Calculated properties

Formula & Symmetry & System & Method & Work function φ [eV] & experimental value \\
\hline
Ti2GeSi3 & C2 & (100) surface, 8.4 Å film & PBEsol & 4.27 & - \\
trigonal tellurium & P3$_1$21, trigonal & (0001)-oriented surface, slab thickness = 9.9 Å & PBEsol & 4.39 & Te (P3121): work function = 4.95 eV \\